First-principles data

Q: What does r²SCAN give for FePd2Pt [P4/mmm]?
A: The G is 75 GPa and the Young's modulus of elasticity is 201 GPa.

Q: What does r²SCAN give for TiTcO4 [I4_1md]?
A: The bulk elastic modulus is 241 GPa.

Q: What does r2SCAN+U give for CuVF4 [Immm]?
A: The crystal density is 4.45 g/cm3, the energy relative to the most stable decomposition products is 267 meV/atom and the DOS at E_F is 0.52 per eV per atom.

Q: What does r²SCAN give for Mg5Fe2O8 [P-3m1]?
A: The largest site-resolved magnetic moment is 3.47 μB, the magnetization is 0.00 T and the magnetic energy difference ΔE = E_other − E_FM (lowest-energy other order) is -340 meV per magnetic atom.

Q: What does GGA-PBEsol give for FeBeB2 [Amm2]?
A: The G is 129 GPa and the Young's modulus of elasticity is 330 GPa.

Task: estimate the a fit to the RPA's screening (on r2SCAN's bands) result for LiSrP [P-6m2].
Answer: inverse screening length 1.18 Å⁻¹

Task: estimate the r²SCAN result for LaTaCuSi [Cmmm].
Answer: crystal density 8.38 g/cm3, energy relative to the most stable decomposition products 92 meV/atom, atomization energy per atom 5.55 eV per atom and DOS at E_F 0.64 per eV per atom

Q: What does r²SCAN give for PaSc2C2 [P-3m1]?
A: The formation energy per atom is -0.55 eV per atom.

Q: What does r²SCAN give for Hf4CoC2 [Cmcm]?
A: The calculated band gap is 0.00 eV.

Q: What does r²SCAN give for CsICl2 [R-3m]?
A: The formation energy per atom is -1.32 eV per atom.
Experiment gives it a formation enthalpy of -511 kJ/mol (powder, reaction calorimetry with aqueous silver nitrate).

Q: What does HSE give for Th4AuAs3 [I4/mmm]?
A: The calculated band gap is 0.00 eV.

Q: What does r²SCAN give for Mn4CuGa [P4/mmm]?
A: The mean atomic volume is 13.9 Å3/atom.

Q: What does r2SCAN+U give for In2MoO5 [I-4]?
A: The mean atomic volume is 12.4 Å3/atom.

Task: estimate the r²SCAN result for K2GeSiB6 [R3m].
Answer: formation energy per atom -0.09 eV per atom

Task: estimate the r²SCAN result for Ba4CoS5 [Pnma].
Answer: mean atomic volume 29.2 Å3/atom

Q: What does r2SCAN+rVV10 give for LaNbV2Se5 [P1]?
A: The net spin moment is 0.07 Bohr magnetons per atom.

Task: estimate the r²SCAN result for CaNdCo2 [R3m].
Answer: formation energy per atom 0.01 eV per atom

Q: What does PBEsol+DMFT at 600 K, paramagnetic give for Li5Mn7O16 [Pnnm]?
A: The largest equal-time local moment ⟨m_z²⟩^(1/2) from dynamical mean-field theory (DMFT) is 3.98 μB, the max. long-lived local moment m_z (DMFT, PM phase) is 3.89 μB and the E_g (DMFT, paramagnetic) is 1.5 eV.

Task: estimate the G0W0@r2SCAN result for AlVO4 [P3121].
Answer: offset of the lowest direct bandgap above the fundamental bandgap in one-shot GW before excitonic corrections 0.00 eV

Task: estimate the r2SCAN+rVV10 result for AgBiTeSe [P3m1].
Answer: formation energy per atom -0.23 eV per atom

Q: What does r2SCAN+rVV10 give for LaMg2AsS5 [P2_1]?
A: The mean atomic volume is 21.4 Å3/atom.

Task: estimate the r²SCAN result for Ni2NbSi [Pm].
Answer: net spin moment 0.00 Bohr magnetons per atom

Q: What does r2SCAN+rVV10 give for YCoGaTe5 [P1]?
A: The energy relative to the most stable decomposition products is 43 meV/atom, the atomization energy per atom is 3.79 eV per atom and the DOS at E_F is 0.23 per eV per atom.

Task: estimate the r²SCAN result for a (201)-oriented Hf4CoPd11 surface [C2/m].
Answer: surface energy γ 2.02 J/m²